First-principles data

Compound & Space group & Case & Functional & Remark & Highest zone-center phonon [cm-1] & measured \\
\hline
Sn$_{2}$GeSi & P3m1 & P = 1.5 GPa & RPBE & without LO-TO splitting & 330 & - \\
SnGeSi$_{6}$ & P-42m & - & r2SCAN meta-GGA & without LO-TO splitting & 474 & - \\
2H-WTe$_{2}$ & P6$_{3}$/mmc & - & rev-vdW-DF2 & without LO-TO splitting & 239 & - \\
marcasite-type RuAs$_{2}$ & - & under uniaxial strain of +1% in the [010] direction & DFT (PBEsol) & without LO-TO splitting & 301 & - \\
MgZrRuIn & F-43m & - & SevenNet-l3i5 (machine-learned potential) & without LO-TO splitting & 233 & - \\
LiCdPtSn & F-43m & - & DFT-LDA & without LO-TO splitting & 320 & - \\
W$_{2}$ReO$_{9}$ & Cmmm & - & PET-OMat-S (machine-learned potential) & without LO-TO splitting & 926 & - \\
SrTiO3 & P4mm & - & DFT (PBEsol) & without LO-TO splitting & 545 & SrTiO3 (cubic perovskite, Pm-3m): highest zone-centre phonon 546 cm⁻¹ (earlier experimental reports) \\
PdAu5Al6 & C2/m & - & MACE-MPA-0 (machine-learned potential) & without LO-TO splitting & 315 & - \\
rock-salt ScAs & - & +2% biaxial strain in (001), no Poisson relaxation & DFT-LDA & without LO-TO splitting & 258 & - \\
MgZnO2 & C2/m & +2% uniaxial strain along [010] & r2SCAN meta-GGA & without LO-TO splitting & 586 & - \\
SnP3 & R-3m & - & DFT (PBEsol) & without LO-TO splitting & 379 & - \\
CoAgAl$_{2}$ & P4/mmm & (001) biaxial strain, ε = -2% & DFT (PBEsol) & without LO-TO splitting & 343 & - \\
Cu3AgBr4 & P-43m & - & GFN1-xTB (tight binding) & without LO-TO splitting & 180 & - \\
LiMg & P-6m2 & -0.75% biaxial strain in the (10-10) plane & MEAM (force field) & without LO-TO splitting & 237 & - \\
HfTaN2 & P4/nmm & - & DFT (PBE) & without LO-TO splitting & 582 & - \\
BaTiO$_{3}$ & Pm-3m & in the SrTiO$_{3}$ lattice & DFT (PBE) & without LO-TO splitting & 496 & unstrained BaTiO3 (tetragonal perovskite, P4mm): highest zone-centre phonon 520 cm⁻¹ (powder, 300 K, Raman spectroscopy) \\
Cd3SSe2 & I-4m2 & - & PET-OMat-S (machine-learned potential) & without LO-TO splitting & 242 & - \\
LaSi$_{2}$TaO$_{8}$ & I-4m2 & P = 7.5 GPa & SevenNet-0+D3(BJ) (machine-learned potential) & without LO-TO splitting & 1076 & - \\
Sc$_{2}$InAl$_{3}$Cd$_{3}$O$_{12}$ & Cm & - & SevenNet-0 (machine-learned potential) & without LO-TO splitting & 643 & - \\
alpha-BeBr$_{2}$ & - & -3.6% strain along [001], no Poisson relaxation & PBE+D3(BJ) & without LO-TO splitting & 606 & unstrained BeBr2 (Ibam): highest zone-centre phonon 585 cm⁻¹ (powder, Raman spectroscopy) \\
L21 MnNi$_{2}$Si & - & - & SevenNet-l3i5 (machine-learned potential) & without LO-TO splitting & 234 & - \\
hexagonal WC & P-6m2 & - & MACE-MPA-0 (machine-learned potential) & without LO-TO splitting & 614 & - \\
Sn$_{2}$S$_{3}$Se & Cm & +1.5% biaxial strain in (100), no Poisson relaxation & PBE+D3(BJ) & without LO-TO splitting & 309 & - \\